PBEsol run on AlB2-type VB2 (space group P6/mmm), Ru substituting for V, 1 in 8 finished: substitution energy E_sub = 3.02 eV
r2SCAN run on Ba2MgO3 (space group C2/c), (001) surface, 12.5 Å film finished: surface energy σ = 0.78 J m⁻²
r2SCAN run on Mo5B2P (space group I4/mcm, tetragonal) finished: a-axis length = 5.974 Å, c lattice constant = 11.08 Å, calculated density = 8.941 g/cm3, ⟨dNN⟩ = 2.275 Å, average distance from P to its 10 nearest neighbors = 2.585 Å; vs experiment: a = 5.971, c = 11.07 Å (tetragonal Cr5B3-type (T2 phase), 300 K, powder XRD)
LDA run on Cu8Al (space group I4/mmm) finished: N(E) within ~0.2 eV of EF = 0.325 states/eV per atom
PET-MAD-S 1.6 (machine-learned potential) run on Ag5Cu4 (space group Fmmm, orthorhombic) finished: formation energy per atom = 0.05 eV/atom
GAM run on (1 0 1)-oriented Zr2N2O surface (space group I4/mmm, tetragonal), 3.8-Å-thick slab finished: E_vac − E_CBM = 2.20 eV
HSE06 run on (1 0 0)-oriented CuTa2O6 surface (space group P-1, triclinic), 7.3-Å-thick slab (remark: not the ground state) finished: E_vac − E_CBM = 4.10 eV
PBEsol run on RhPt, (10-11) film, about 9 Å thick ({533} on the underlying cubic axes), with Co for the outermost Pt finished: work function Φ = 4.94 eV
r2SCAN run on ZnTa2SO5 (space group Amm2, orthorhombic), small pair separation finished: theoretical largest energy gap near the Fermi level = 1.667 eV, theoretical E_LUMO − E_HOMO = 1.667 eV
HSE06 run on Tl4ZrS4 (space group C2/m, monoclinic) finished: theoretical largest energy gap near the Fermi level = 1.792 eV, theoretical E_LUMO − E_HOMO = 1.792 eV
r2SCAN run on BaMo3Te3 (space group P63/m) finished: N(E) within ~0.4 eV of EF = 0.522 states/eV per atom, Hill-averaged shear modulus GH = 29.91 GPa, Young's modulus (Voigt–Reuss–Hill average) = 75.15 GPa, second-order elastic constant C11 = 68.06 GPa, second-order elastic constant C12 = 32.25 GPa, second-order elastic constant C13 = 30.38 GPa
PBEsol run on Cd3SnS4 (space group P4/mmm, tetragonal), neutral cadmium vacancy (site 2 of 2), 32-atom cell, chemical potentials of the pure elements (remark: doubtful) finished: E_form = 1.35 eV
PBEsol run on Zr2Pd4ZnAl (space group P-3m1) finished: bulk modulus K = 160 GPa
r2SCAN run on Ta4V2C3 (space group P3m1, trigonal), neutral tantalum vacancy (site 2 of 4), 36-atom host supercell finished: average outward relaxation of the first-neighbor shell around the defect = 0.040 Å, largest displacement of a host atom = 0.077 Å
AM05 run on ScIn2Ga3N6 (space group P3m1, trigonal), germanium atom occupying a nitrogen lattice site (next to 3 Ga and 1 Sc), site fraction 1/24 (remark: doubtful) finished: net spin magnetisation per cell = 0.020 μ_B, largest single-site spin moment (m_max) = 0.007 μ_B
HISS run on (1 0 0)-oriented Sr2Pd4P3 surface (space group I-4m2, tetragonal), 8.4-Å-thick slab finished: work function Φ = 3.74 eV
PBEsol run on Sn2Si7C3 (space group Cm) finished: formation energy per atom = 0.40 eV/atom
PBEsol run on IrRh3, (111)-oriented film, approximately 11 Å thick, with Sb on the outermost Ir sites finished: ⟨dNN⟩ = 2.653 Å, thickness d from the bottommost to the topmost atom = 9.397 Å, nearest-neighbour distance from a substitution site to the rest of the slab = 2.705 Å
HSE12s run on BaZrP2 (space group R-3m, rhombohedral) finished: theoretical band gap = 0.00 eV
r2SCAN run on Sr2Au4GaAl3 (space group P-4m2, tetragonal) finished: N(E) within ~0.4 eV of EF = 0.432 states/eV per atom
r²SCAN+D3(BJ) run on SrY2F8 (space group C2, monoclinic), sulfur atom occupying a fluorine lattice site (site 3 of 4), site fraction 1/24 finished: net spin magnetisation per cell = 1 μ_B, largest single-site spin moment (m_max) = 0.675 μ_B
PBEsol run on TiTa2Nb2 (space group C2/m, monoclinic) finished: Debye characteristic temperature from elastic data = 255.1 K
LDA run on TiTaNbIr (space group F-43m) (remark: doubtful: it includes the strain energy of another functional's geometry) finished: formation energy per atom = -0.50 eV/atom
SevenNet-l3i5 (machine-learned potential) run on Y5IrZn4 (space group P4/mmm) (remark: without LO-TO splitting) finished: maximum zone-center phonon frequency (no LO-TO splitting) = 186 cm-1